Calculated properties

Q: What does GGA-PBEsol give for ZrGeSi2O8 (space group C2/m) (at 8 GPa)?
A: The V/N is 9.2 Å3/atom.

Task: estimate the HSE06@PBE result for Ca3PbF8 (space group P4/mmm) (+1.8% shear strain between [110] and [001]).
Answer: calculated electronic band gap 6.05 eV

Task: estimate the GGA-PBEsol result for a freestanding sheet of FeGaO2I2.
Answer: mean NN distance 2.199 Å, thickness between the outermost atoms 5.763 Å, unit-cell parameter a 3.599 Å, b 3.725 Å and I-site bond length averaged over the 2 nearest neighbours 2.711 Å

Experimentally, TlCl (Pm-3m) has a static permittivity of 31.9 (dielectric measurement at 2 MHz).
Q: What does GGA-PBEsol give for TlCl (space group Pm-3m) (remark: doubtful)?
A: The total (electronic + ionic) dielectric constant is 54.8.

Q: What does LAK give for NbW2CN2 (space group P3m1) (remark: doubtful: it includes the strain energy of another functional's geometry)?
A: The formation energy from the elements is -0.09 eV atom⁻¹.

Q: What does GGA-PBE give for Hf2ZrWC4 (space group C2/m)?
A: The W-site bond length averaged over the 6 nearest neighbours is 2.237 Å.

Task: estimate the LDA result for PtPdNi2 (space group Cm) (FM ordering) (remark: doubtful: it includes the strain energy of another functional's geometry).
Answer: formation energy from the elements 0.00 eV atom⁻¹

Q: What does r²SCAN give for Si7C (space group Amm2) ((001)-plane biaxial strain: -1.2%)?
A: The V/N is 17.1 Å3/atom.

Q: What does PW91 give for LuScSi2S7 (space group C2) (at 8 GPa)?
A: The conduction-band effective mass is 0.71 m_e.

Q: What does GGA-PBEsol give for Hf3VO8 (space group C2/m) (+2% uniaxial strain along [010])?
A: The calculated electronic band gap is 0.00 eV.

Task: estimate the GGA-PBEsol result for ferroelectric LiNbO3 (initial space group Cc) (remark: doubtful: it includes the strain energy of another functional's geometry).
Answer: relative energy E_rel (reference: R-3c structure) -25.39 meV per atom

Q: What does GGA-PBE give for CsCdF2I (space group Pmmm) ((001)-plane biaxial strain: -0.5%)?
A: The unit-cell parameter a is 4.073 Å, the b is 4.410 Å, the unit-cell parameter c is 15.36 Å, the calculated density is 4.939 g/cm³, the mean NN distance is 2.656 Å and the minimum distance from F to its nearest neighbors is 2.268 Å.

Task: estimate the r²SCAN result for AgCuCr2Se4 (space group Cm) (remark: doubtful: it includes the strain energy of another functional's geometry).
Answer: formation energy from the elements -0.53 eV atom⁻¹

Q: What does PBE+D3 give for Li2HgSiTe4 (space group I-42m)?
A: The calculated electronic band gap is 0.83 eV.

Task: estimate the MEAM (force field) result for TiCo (space group Pm-3m) ((001)-plane biaxial strain: -1.5%) (remark: without LO-TO splitting).
Answer: highest Γ-point phonon frequency 311 1/cm

Task: estimate the GGA-PBE result for Nd2Fe3MnSi4 (space group P-4m2).
Answer: formation energy from the elements -0.60 eV atom⁻¹

Task: estimate the GGA-PBEsol result for Ag5CuSn2 (space group Pm) ((001)-plane biaxial strain: +2.4%).
Answer: mean density of states in a window of roughly ±0.2 eV centred on E_F 0.277 states/eV per atom, strain energy 6.192 meV per atom and mean in-plane stress (negative in compression) 2.404 GPa

Task: estimate the PET-OMat-S (machine-learned potential) result for B6N5P (space group R3).
Answer: formation energy from the elements -0.78 eV atom⁻¹

Task: estimate the HSE06@PBE result for Cd3AlGaSnO8 (space group Cm) ((010)-plane biaxial strain: -1%).
Answer: calculated lowest direct band-gap energy E_dir 2.203 eV

Q: What does GFN1-xTB (tight binding) give for Sn3SiGe4 (space group Amm2) (+0.8% uniaxial strain along [001])?
A: The V/N is 26.1 Å3/atom.

Task: estimate the GGA-PBE result for BaFe9P5 (space group P63/mmc).
Answer: formation energy from the elements -0.53 eV atom⁻¹

Q: What does GGA-PBE give for RhCuAl2 (space group P2/m) (lattice fixed to that of NiCuAl2)?
A: The mean density of states in a window of roughly ±0.2 eV centred on E_F is 0.327 states/eV per atom and the average Fermi velocity is 7.138 10⁵ m/s.

Q: What does GGA-PBE give for MnPdCo2 (space group P4mm) (+1.5% uniaxial strain along [001], other dimensions held)?
A: The mean density of states in a window of roughly ±0.2 eV centred on E_F is 1.206 states/eV per atom, the electron spin polarization in an energy window around E_F is -27.76 %, the maximum site-projected spin moment is 3.440 μB, the strain energy is 1.730 meV per atom and the uniaxial stress (+ tensile, − compressive) is 3.046 GPa.

Task: estimate the LDA result for RuNi (space group R-3m).
Answer: calculated density 11.26 g/cm³, mean NN distance 2.538 Å, unit-cell parameter a 2.571 Å, unit-cell parameter c 12.35 Å and Ru-site bond length averaged over the 12 nearest neighbours 2.555 Å

Task: estimate the GFN1-xTB (tight binding) result for Ti8C5 (space group R-3m) (-0.75% uniaxial strain along [0001]).
Answer: strain energy 0.481 meV per atom and uniaxial stress (+ tensile, − compressive) -1.897 GPa

Q: What does PBE+D3(BJ) give for TaSnS4 (space group P2/m)?
A: The Sn-site bond length averaged over the 6 nearest neighbours is 2.611 Å.

Q: What does r²SCAN give for SrPbZrRuO6 (space group Pmmm) (remark: doubtful: it includes the strain energy of another functional's geometry)?
A: The formation energy from the elements is -2.36 eV atom⁻¹.

Experimentally, CrF2 (P21/c) has a volume of 12.96 Å³/atom (diffraction).
Task: estimate the r²SCAN+rVV10 result for CrF2 (space group P2_1/c).
Answer: V/N 12.8 Å3/atom

Task: estimate the PET-OMat-S (machine-learned potential) result for Ru3RhAl4 (space group Im-3m).
Answer: polycrystalline shear modulus in the Voigt-Reuss-Hill approximation 100.0 GPa, Hill-averaged Young's modulus 256.1 GPa, second-order elastic constant C11 299.9 GPa, second-order elastic constant C12 141.4 GPa, second-order elastic constant C44 116.9 GPa and ν (Hill average) 0.280

Q: What does GGA-PBE give for RuCuGa2 (space group P4/mmm) (at 6 GPa)?
A: The unit-cell parameter a is 3.110 Å, the unit-cell parameter c is 5.557 Å, the calculated density is 9.396 g/cm³, the mean NN distance is 2.598 Å and the Cu-site bond length averaged over the 8 nearest neighbours is 2.607 Å.

Task: estimate the GFN1-xTB (tight binding) result for InGa3Al2P6 (space group R3) (+1% axial strain in the [1-100] direction).
Answer: strain energy 0.699 meV per atom and uniaxial stress (+ tensile, − compressive) 0.986 GPa

Task: estimate the PET-OMat-S (machine-learned potential) result for RuRhCo2 (space group P4/mmm) (remark: without LO-TO splitting).
Answer: highest Γ-point phonon frequency 212 1/cm